First-principles data

We ran r2SCAN+rVV10 on double perovskite LiBa2ReO6 and found that its shear modulus is 52 GPa and its Young's modulus is 133 GPa.

When Sc5SiTe4 in No. 87 is calculated with r2SCAN+rVV10, the bulk modulus is 66 GPa.

When the (111) surface of SrB6 in No. 221 is calculated with DFT-r2SCAN, the surface energy is 2.09 J/m².

We ran DFT-r2SCAN on neutral Vac_N in CdSiN2 in No. 33 (N-rich) and found that its defect formation energy is 4.09 eV.

We ran r2SCAN+rVV10 on Li4TaNb3O12 in No. 146 and found that its shear modulus is 76 GPa and its Young's modulus is 190 GPa.

When Al2GeTe in P-4m2 is calculated with DFT-r2SCAN, the volume is 26.7 Å³ per atom.

We ran r2SCAN+rVV10 on ErNiIn in No. 189 and found that its bulk modulus is 102 GPa.

We ran r2SCAN+U on CaCo2O4 in No. 88 and found that its theoretical band gap is 1.74 eV.

When the (110) surface of Ni2TiSi in Fm-3m is calculated with RPBE (remark: on (110), O next to Ti, H to Ni and Ti), the barrier to splitting adsorbed H2O in RPBE is 0.37 eV, the transition-state energy for splitting H2O in RPBE is -0.334 eV and the energy of H2O's fragments side by side in RPBE is -1.83 eV.

We ran harmonic phonons (r2SCAN+U, with PBEsol+U's Born charges) on alpha-MnMoO4 in No. 12 and found that its lowest optical phonon at Γ (negative if imaginary) by r2SCAN+U is 19 cm⁻¹, its highest phonon at Γ without the LO shift by r2SCAN+U is 951 cm⁻¹, its lowest phonon among the waves that double the cell (negative if imaginary) by r2SCAN+U is -39 cm⁻¹, its most imaginary phonon (negative, or 0 if there is none) by r2SCAN+U is -39 cm⁻¹ and its top of the phonon spectrum by r2SCAN+U is 986 cm⁻¹. In experiments on MnMoO4 (C2/m), the highest zone-centre phonon is 944 cm⁻¹ (powder, Raman spectroscopy).

When Fe3Ir8 in C2/m is calculated with DFT-r2SCAN, the largest atomic moment is 3.17 μB, the magnetisation is 0.25 T, the size of the spin polarisation at Fermi level is 10 % and the lead of parallel spins over the best other order is -32 meV per magnetic atom.

We ran DFT-r2SCAN on Co5Ru11 in P4/mmm and found that its density is 11.52 g/cm³, its energy above competing phases is 240 meV/atom, its cohesive energy is 5.57 eV/atom and its states at Fermi level is 1.05 per eV per atom.

When the (211) surface of Mo3Zn3N in No. 227 is calculated with DFT-r2SCAN, the surface energy is 2.19 J/m².

When V5SiB2 in No. 140 is calculated with DFT-r2SCAN, the energy of formation is -0.76 eV per atom.

We ran r2SCAN+rVV10 on BaZrTe3 in Pnma and found that its bulk modulus is 38 GPa.

When a dilute Sc solute in Zr3Si2 in P4/mbm is calculated with DFT-r2SCAN, the heat of solution of Sc is -0.47 eV, the heat of solution of Sc at saturation is 0.09 eV and the change of volume by one atom of Sc is 0.2 Å³.

When La36W5MoO72 in P-1 is calculated with DFT-r2SCAN, the volume is 16.0 Å³ per atom.

When CaMg4Zn2 in No. 139 is calculated with DFT-r2SCAN, the bulk modulus is 40 GPa.

When La3Ga in No. 221 is calculated with DFT-r2SCAN, the volume is 30.1 Å³ per atom.

We ran DFT-HSE06 on ZnAlON in Pna21 and found that its theoretical least direct gap is 3.62 eV.

We ran DFT-r2SCAN on the (10-1) surface of telluropalladinite (Pd9Te4) and found that its surface energy is 0.76 J/m².

We ran r2SCAN+rVV10 on MgAu2Ga in No. 194 and found that its volume is 17.9 Å³ per atom. Measurements on MgAu2Ga (P63/mmc) find a volume of 17.91 Å³/atom (297 K, diffraction).

We ran DFT-r2SCAN on the (11-21) surface of Mo2AlGe3 in P3212 and found that its work function is 4.57 eV.

When the (110) surface of AgZn2InS4 in No. 121 is calculated with r2SCAN+rVV10, the surface energy is 0.62 J/m².

We ran DD-r2SCANH with spin-orbit coupling on BaCdO2 in No. 62 and found that its theoretical band gap is 3.00 eV.

When cotunnite-type CaF2 is calculated with DFT-r2SCAN, the shear modulus is 36 GPa and the Young's modulus is 95 GPa. In experiments on CaF2 (Fm-3m), the shear modulus is 42.7 GPa (298 K, ultrasonic pulse superposition) and the Young's modulus is 96 GPa.

We ran a fit to the RPA's screening (on r2SCAN's bands) on stibnite Sb2S3 and found that its inverse range of the screening is 1.23 Å⁻¹.

When Zr6Ti12O in No. 166 is calculated with DFT-r2SCAN, the theoretical band gap is 0.00 eV.

We ran DFT-r2SCAN on MnFeGa in No. 194 and found that its shear modulus is 80 GPa and its Young's modulus is 204 GPa.

We ran DFT-r2SCAN on Ca2Sn3O8 in C2/m and found that its electronic permittivity by r2SCAN is 3.44.

We ran DFT-r2SCAN on NaFe6Ge6 in No. 191 and found that its net moment is 0.00 μB per atom.

We ran r2SCAN+rVV10 on AgGa5O8 in No. 216 and found that its shear modulus is 41 GPa and its Young's modulus is 115 GPa.